Computed values

Within DFT-r2SCAN, barium hexafluorogermanate (R-3m, No. 166) is found to have a shear modulus (Hill average) of 28.56 GPa, a Young's modulus (Hill average) of 74.15 GPa, an elastic constant C11 of 107.9 GPa, an elastic constant C12 of 43.81 GPa and an elastic constant C13 of 29.31 GPa.
Within DFT-PBEsol, CdZnSe2 (P-4m2) (-3% uniaxial strain along [001]) is found to have a shear modulus (Hill average) of 20.20 GPa, a Young's modulus (Hill average) of 54.52 GPa, an elastic constant C11 of 92.96 GPa, an elastic constant C12 of 36.21 GPa and an elastic constant C13 of 52.97 GPa.
Within PET-OMat-S (machine-learned potential), WCu2Pt (P4/mmm, No. 123) is found to have a shear modulus (Hill average) of 36.62 GPa, a Young's modulus (Hill average) of 103.5 GPa, an elastic constant C11 of 269.5 GPa, an elastic constant C12 of 237.2 GPa, an elastic constant C13 of 174.8 GPa and an elastic constant C33 of 187.0 GPa.
Within PET-MAD-S 1.6 (machine-learned potential), TiTaAl2 (P4/mmm, No. 123) is found to have a shear modulus (Hill average) of 47.87 GPa, a Young's modulus (Hill average) of 127.7 GPa, an elastic constant C11 of 238.0 GPa, an elastic constant C12 of 39.32 GPa, an elastic constant C13 of 101.4 GPa and an elastic constant C33 of 190.4 GPa.
Within PBE+D3(BJ), brucite (MgH2O2) is found to have a shear modulus (Hill average) of 42.44 GPa, a Young's modulus (Hill average) of 101.8 GPa, an elastic constant C11 of 163.8 GPa, an elastic constant C12 of 46.18 GPa and an elastic constant C13 of 14.09 GPa. As measured, MgH2O2 (P-3m1) has a shear modulus of 35.8 GPa (Brillouin elastic constants), a C11 of 156.7 GPa (brucite, trigonal, single crystal, 300 K, Brillouin scattering), a C12 of 44.4 GPa (brucite (CdI2-type, trigonal), single crystal, 300 K, Brillouin spectroscopy) and a C13 of 12 GPa (brucite, trigonal, single crystal, 300 K, Brillouin scattering).
Within GFN1-xTB (tight binding), Al3PAs2 (P3m1, No. 156) is found to have a shear modulus (Hill average) of 31.05 GPa, a Young's modulus (Hill average) of 80.88 GPa, an elastic constant C11 of 117.8 GPa, an elastic constant C12 of 47.85 GPa, an elastic constant C13 of 39.34 GPa and an elastic constant C33 of 126.0 GPa.
Mo2AsN (P-6m2, No. 187) was studied in PET-OMAD-S (machine-learned potential), where its shear modulus (Hill average) equals 122.0 GPa, its Young's modulus (Hill average) equals 315.6 GPa, its elastic constant C11 equals 380.4 GPa, its elastic constant C12 equals 157.5 GPa, its elastic constant C13 equals 177.3 GPa and its elastic constant C33 equals 535.4 GPa.
B1 rubidium fluoride was studied in DFT-PBE, where its shear modulus (Hill average) equals 13.29 GPa, its Young's modulus (Hill average) equals 33.89 GPa, its elastic constant C11 equals 50.12 GPa, its elastic constant C12 equals 12.58 GPa and its elastic constant C44 equals 10.52 GPa. When it is measured, the shear modulus is 12.7 GPa (single crystal, Voigt-Reuss-Hill average of single-crystal constants), the Young's modulus is 33.35 GPa (NaCl structure, polycrystal, 298 K, Voigt-Reuss-Hill average of single-crystal constants, from single-crystal elastic constants), the C11 is 55.2 GPa (NaCl type, single crystal, 298 K), the C12 is 14 GPa (295 K) and the C44 is 9.25 GPa (300 K).